{"formula": "trigonal Ta2TiC3", "sg": "P-3m1, #164", "xc": "r²SCAN", "ΔHf [eV per atom]": -0.87}
{"formula": "HfZrN2", "sg": "P-6m2", "xc": "GGA-PBEsol", "ΔHf [eV per atom]": -1.87}
{"formula": "trigonal GaAuPdSb", "sg": "P3m1, #156", "xc": "GGA-PBE", "ΔHf [eV per atom]": -0.31}
{"formula": "Cs3KCl4", "sg": "Pm-3m", "xc": "GGA-PBE", "ΔHf [eV per atom]": -1.99}
{"formula": "HfNiGe", "sg": "F-43m", "xc": "r²SCAN", "ΔHf [eV per atom]": -0.81}
{"formula": "hexagonal RuWHfC", "sg": "P-6m2, #187", "xc": "SCAN", "remark": "doubtful: it includes the strain energy of another functional's geometry", "ΔHf [eV per atom]": -0.28}
{"formula": "CsCl-type RuTi", "expt.": "formation enthalpy = -154 kJ/mol, or -0.7981 eV/atom (calorimetry)", "xc": "GGA-PBEsol", "ΔHf [eV per atom]": -0.76}
{"formula": "trigonal MoHfN", "sg": "P3m1, #156", "xc": "r²SCAN", "ΔHf [eV per atom]": -0.85}
{"formula": "tetragonal B2NP", "sg": "I-42d, #122", "xc": "GGA-PBEsol", "ΔHf [eV per atom]": -0.52}
{"formula": "tetragonal AlGa2InP4", "sg": "P-42m, #111", "xc": "DFT-LDA", "ΔHf [eV per atom]": -0.41}
{"formula": "Rb4IBr3", "sg": "Pm-3m", "xc": "PET-OMAD-S (machine-learned potential)", "ΔHf [eV per atom]": -1.77}
{"formula": "YSc2GaN4", "sg": "Cmmm", "xc": "PET-OMAD-S+D3(BJ) (machine-learned potential)", "ΔHf [eV per atom]": -1.62}
{"formula": "A15 V3Pt", "sg": "Pm-3n", "xc": "GGA-PBEsol", "ΔHf [eV per atom]": -0.45}
{"formula": "HfTi2C3", "sg": "P-3m1", "xc": "r²SCAN", "ΔHf [eV per atom]": -1.03}
{"formula": "tetragonal Zn3MgTe4", "sg": "I-42m, #121", "xc": "r²SCAN", "remark": "doubtful: it includes the strain energy of another functional's geometry", "ΔHf [eV per atom]": -0.68}
{"formula": "LiAuGe", "sg": "P63/mmc", "xc": "MACE-MPA-0 (machine-learned potential)", "ΔHf [eV per atom]": -0.38}
{"formula": "hexagonal MgLi7", "sg": "P-6m2, #187", "xc": "GGA-PBEsol", "ΔHf [eV per atom]": -0.02}
{"formula": "AgPd3", "sg": "Pm-3m", "xc": "DFT-LDA", "ΔHf [eV per atom]": -0.01}
{"formula": "cubic TiH2", "expt.": "formation enthalpy = -144 kJ/mol (cubic, 298 K)", "xc": "GGA-PBEsol", "ΔHf [eV per atom]": -0.60}
{"formula": "tetragonal Al2GaSb2As", "sg": "I-4m2, #119", "xc": "r²SCAN", "remark": "doubtful: it includes the strain energy of another functional's geometry", "ΔHf [eV per atom]": -0.35}
{"formula": "trigonal Ga3Ni2", "sg": "P-3m1, #164", "xc": "GGA-PBEsol", "ΔHf [eV per atom]": -0.46}
{"formula": "tetragonal Ru2AlTi", "sg": "P4/mmm, #123", "xc": "r²SCAN", "ΔHf [eV per atom]": -0.83}
{"formula": "LaRuGa", "sg": "P4/nmm", "xc": "r²SCAN", "ΔHf [eV per atom]": -0.61}
{"formula": "LiRuAl2", "sg": "Fm-3m", "xc": "PET-OMAD-S (machine-learned potential)", "ΔHf [eV per atom]": -0.47}
{"formula": "cubic SnPd2Lu", "sg": "Fm-3m, #225", "xc": "GGA-PBEsol", "ΔHf [eV per atom]": -0.89}
{"formula": "trigonal MoWN2", "sg": "P3m1, #156", "xc": "GGA-PBEsol", "ΔHf [eV per atom]": -0.25}
{"formula": "tetragonal AlRhRuMo", "sg": "P4mm, #99", "xc": "r²SCAN", "ΔHf [eV per atom]": -0.50}
{"formula": "HfMoC", "sg": "P3m1", "xc": "DFT-LDA", "ΔHf [eV per atom]": -0.47}
{"formula": "cubic WBeO4", "sg": "F-43m, #216", "xc": "GGA-PBEsol", "ΔHf [eV per atom]": -2.36}
{"formula": "ScAlGaN3", "sg": "P3m1", "xc": "GGA-PBEsol", "ΔHf [eV per atom]": -1.16}
{"formula": "VNbCN", "sg": "R3m", "xc": "GGA-PBE", "remark": "doubtful: it includes the strain energy of another functional's geometry", "ΔHf [eV per atom]": -0.75}
{"formula": "tetragonal TiSnHfN3", "sg": "I4mm, #107", "xc": "r²SCAN+SOC", "remark": "doubtful: it includes the strain energy of another functional's geometry", "ΔHf [eV per atom]": -0.89}